{"formula": "rhombohedral NaNiAsO4", "sg": "R-3, No. 148", "case": "chlorine-for-oxygen substitution (3-fold site), 1-in-24 replacement", "xc": "DFT-PBEsol", "total spin moment m_s of the cell [Bohr magnetons]": 11, "largest on-site spin moment [Bohr magnetons]": 1.559}
{"formula": "Pb2SnSSe2", "sg": "Imm2", "case": "(010) surface, 12.0 Å film", "xc": "DFT (r2SCAN)", "calculated band gap [eV]": 1.34}
{"formula": "magnesium metasilicate post-perovskite(110)", "sg": "Cmcm, No. 63", "case": "slab thickness = 5.2 Å", "xc": "DFT-PBEsol", "electron affinity (EA) [eV]": 3.25}
{"formula": "trigonal TaNb2CN2", "sg": "P3m1, No. 156", "case": "oxygen-for-carbon substitution (site 1 of 2), 1-in-8 replacement", "xc": "SevenNet-l3i5 (machine-learned potential)", "substitution energy E_sub [eV]": -2.11}
{"formula": "cubic MgYNi4", "sg": "F-43m, No. 216", "case": "neutral missing magnesium atom, pure-element reservoirs, 24-atom supercell", "xc": "mBEEF", "remark": "doubtful: it includes the strain energy of another functional's geometry", "E_form [eV]": 1.40}
{"formula": "benitoite-type BaSi4O9", "case": "cadmium-for-silicon substitution (6-fold site), 1-in-8 replacement", "xc": "DFT-PBEsol", "substitution energy E_sub [eV]": 9.23}
{"formula": "monoclinic RuO2 (ruthenium dioxide)", "sg": "C2/m, No. 12", "case": "(110) facet, slab thickness = 9.0 Å", "experiment": "bulk RuO2 (P42/mnm): band gap 0 eV (a metal, no gap)", "xc": "hybrid DFT (HSE06)", "calculated band gap [eV]": 0.00}
{"formula": "tetragonal Ag3CuAl2", "sg": "P4mm, No. 99", "xc": "DFT-PBEsol", "incompressibility [GPa]": 113}
{"formula": "tetragonal RhCo5Pt2", "sg": "I4/mmm, No. 139", "case": "neutral missing rhodium atom, 32-atom host supercell", "xc": "PBEsol+DMFT", "largest local d moment surviving at long times in the paramagnet [Bohr magnetons]": 1.413, "max. instantaneous d moment [Bohr magnetons]": 1.835}
{"formula": "stannite Cu2HgSnSe4", "sg": "I-42m, No. 121", "case": "boron-for-tin substitution, 1-in-4 replacement", "xc": "BEEF-vdW", "substitution energy E_sub [eV]": 1.48}
{"formula": "GaTaO4", "sg": "I41md", "xc": "DFT-PBEsol", "Debye temperature from elastic wave velocities [K]": 531.8}
{"formula": "tetragonal Sc4CSn2(001)", "sg": "I4/mmm, No. 139", "case": "slab thickness = 7.4 Å", "xc": "MS0", "calculated smallest direct gap [eV]": 0.386}
{"formula": "Ca2HfO4", "sg": "Pbam", "case": "(100) surface, 14.2 Å film", "xc": "DFT-PBEsol", "ionization potential [eV]": 5.71}
{"formula": "Ta5Sn", "case": "(010) film, about 14 Å thick ({110} on the underlying cubic axes)", "xc": "optB88-vdW", "density of states N(E) averaged over approximately E_F ± 0.2 eV [states/eV per atom]": 0.964}
{"formula": "monoclinic Ta6Ru5Rh", "sg": "C2/m, No. 12", "xc": "r²SCAN+SOC", "remark": "doubtful: it includes the strain energy of another functional's geometry", "ΔE_f [eV/atom]": -0.43}
{"formula": "stannite copper zinc germanium selenide", "experiment": "Cu2ZnGeSe4 (tetragonal): band gap 1.63 eV", "xc": "SOGGA11-X", "remark": "doubtful", "calculated largest spacing between adjacent energy levels near the Fermi level [eV]": 2.641}